Formula, Space group, System, Theory, Remark, Result, experimental value
rhombohedral V₃N₂ (vanadium nitride), #167, -, r2SCAN+rVV10, -, shear modulus 139 GPa; Young's modulus 363 GPa, -
trigonal Bi₂Mg₄O₉ (bismuth magnesium oxide), #165, fluorine interstitial, DFT-r2SCAN, with one O atom pushed out of its site, volume that one added F atom takes up 10.4 Å³, -
tetragonal ZrCu₄Si₂ (zirconium copper silicide), #136, "(110) surface plane, slab: large", RPBE, -, adsorption energy of H by RPBE -0.761 eV, -
thortveitite-type Er₂Si₂O₇, -, -, DFT-HSE06, 4f levels left out, calculated band gap 6.59 eV, -
rhombohedral MnTi₃Se₈ (manganese titanium selenide), #166, -, r2SCAN+rVV10, -, "barrier to sliding 2.52 meV/Å²; barrier to sliding, at the harder gap if there are two 2.52 meV/Å²", -
orthorhombic Cu₈GeS₆, #31, -, DFT-HSE06, -, calculated band gap 1.87 eV, -
monoclinic InSbSe, #6, (001) surface plane, r2SCAN+rVV10, from the mean of two unlike faces, semilocal electron affinity 4.21 eV; semilocal ionisation energy 5.27 eV, -
V6RuGa, P4/mmm, -, DFT-r2SCAN, -, density 7.41 g/cm³; energy above competing phases 78 meV/atom; cohesive energy 4.88 eV/atom; states at Fermi level 0.73 per eV per atom, -
wurtzite-stannite Cu₂MgSiS₄, -, "gap: HSE06, wavelength: 589, thickness: 500", "r2SCAN with independent particles and HSE06's gap, at 589 nm", -, "refractive index at 589 nm, if that lies below the direct gap 2.50; birefringence at 589 nm, if that lies below the direct gap 0.070", -
trigonal W₂C (tungsten carbide), #162, -, DFT-PBEsol, -, bulk modulus 359 GPa, -
orthorhombic Ag₂PbTe₃ (silver lead telluride), #44, -, r2SCAN+rVV10, -, magnetic moment 0.00 μB/atom, -
cubic SrVO₃, -, -, DFT-r2SCAN, -, density 5.47 g/cm³; energy above competing phases -15 meV/atom; cohesive energy 6.04 eV/atom, -
wurtzite-stannite Cu₂HgGeS₄, #31, (230) surface plane, DFT-r2SCAN, -, surface energy 0.35 J/m2, -
orthorhombic MgZrMo₃O₁₂ (magnesium zirconium molybdenum oxide), #33, -, DFT-r2SCAN, -, volume 17.9 Å³/atom, "volume 17.60 Å³/atom (298 K, diffraction)"
orthorhombic Pr₂PtO₄ (praseodymium platinum oxide), #64, -, "derived from HSE06, and from the study of doping limits (r2SCAN, against HSE06's band edges)", -, span between the two doping limits 1.11 eV, -
antiperovskite Sc3InN, Pm-3m, (100) surface, RPBE, "on the Sc2N side of (100), next to Sc", barrier to splitting adsorbed N2 in RPBE 1.93 eV; energy of N2's fragments side by side in RPBE -3.08 eV, -
hexagonal intermetallic HoCo₄Ni, #187, (112̄1) surface plane, DFT-r2SCAN, -, work function 4.07 eV, -
hexagonal Ru₂B₃ (ruthenium boride), #194, (0001) surface plane, the study of adsorption in HSE06+D4 (starting from r2SCAN's structures), -, adsorption energy of H by HSE06+D4 -1.327 eV; adsorption energy of CO by HSE06+D4 -2.56 eV; adsorption energy of H less that of CO by HSE06+D4 1.23 eV, -
orthorhombic V₂O₅ (vanadium oxide), #62, -, r2SCAN+rVV10, -, volume 12.4 Å³/atom, V2O5 (Pmmn): volume 12.91 Å³/atom (diffraction)
LN-type ZnSnO₃, -, -, "r2SCAN, Reuss's bound at 300 K", -, Reuss bulk modulus at 300 K by r2SCAN 185.3 GPa, -
orthorhombic intermetallic HfPdGa₂, #62, (103) surface plane, DFT-r2SCAN, -, surface energy 1.68 J/m2, -
orthorhombic Ni₈GaAs₂ (nickel gallium arsenide), #71, -, DFT-PBEsol, -, bulk modulus 196 GPa, -
monoclinic AgSbSeO₂F₆, #14, -, DFT-r2SCAN, -, formation energy -1.78 eV/atom, -
rhombohedral Al₂(CN₂)₃, #167, -, r2SCAN+rVV10, -, elongation of the equilibrium shape 2.11; flatness of the equilibrium shape 1; share of the equilibrium shape on its main form of face 80 %; mean surface energy of the equilibrium shape 0.74 J/m²; formation energy of a 5 nm particle -0.495 eV per atom; sphericity of the equilibrium shape 0.798, -